{"compound": "MoHf3", "space_group": "Immm, #71", "method": "GGA-PBEsol", "mean density of states in a window of roughly ±0.2 eV centred on EF [states/eV per atom]": 0.955, "⟨vF⟩ [10⁵ m/s]": 3.704, "G_VRH [GPa]": 59.25, "Young's modulus (Voigt–Reuss–Hill average) [GPa]": 154.2, "ν_VRH": 0.301, "longitudinal sound velocity vl (polycrystalline) [km s⁻¹]": 3.961}
{"compound": "PbSn2Ta3Se6", "space_group": "P-62m, #189", "method": "DFT-LDA", "mean density of states in a window of roughly ±0.4 eV centred on EF [states/eV per atom]": 0.434}
{"compound": "Mg2SrCs2S4", "space_group": "C2/m, #12", "system": "+0.8% biaxial strain in the (001) plane", "method": "r²SCAN", "min. optical phonon freq. at Γ (imag. as negative) [cm^-1]": 38.14}
{"compound": "Al2GaYN4", "space_group": "Pmm2, #25", "method": "r2SCAN+SOC", "hole effective mass (harmonic mean over directions) [mₑ]": 1.558}
{"compound": "AlGaTlP3", "space_group": "P3m1, #156", "method": "M06-2X", "theoretical minimum direct band gap [eV]": 3.715}
{"compound": "β-NbNO", "method": "HSE", "theoretical E_gap [eV]": 2.73, "expt.": "NbNO (P21/c): optical gap 2.1 eV (at an unstated temperature, on a film)"}
{"compound": "Ni2RuGe3", "space_group": "P4/mmm, #123", "method": "GGA-PBEsol", "compression modulus [GPa]": 181}
{"compound": "Al5Sb3As2", "space_group": "Cm", "method": "r²SCAN", "min. optical phonon freq. at Γ (imag. as negative) [cm^-1]": 64.28}
{"compound": "TiTe2", "space_group": "P63mc, #186", "system": "+1.5% biaxial strain in the (0001) plane", "method": "rVV10", "remark": "without LO-TO splitting", "maximum zone-center phonon frequency (no LO-TO splitting) [cm^-1]": 250}
{"compound": "Ga3Rh6Zr2Hf", "space_group": "Immm, #71", "system": "at 7.5 GPa", "method": "DFT-LDA", "theoretical E_gap [eV]": 0.00}
{"compound": "ZrSnCl6", "space_group": "R-3, #148", "method": "GGA-PBEsol", "stiffness matrix element C33 [GPa]": 32.44, "stiffness matrix element C44 [GPa]": 16.23, "ν_VRH": 0.247, "longitudinal sound velocity vl (polycrystalline) [km s⁻¹]": 3.094, "polycrystalline transverse sound velocity [km s⁻¹]": 1.794, "Debye temperature derived from elastic moduli [K]": 197.8}
{"compound": "Y4Zr4PbSb3", "space_group": "I4mm", "method": "HSE", "cell volume per atom [A^3/atom]": 25.7}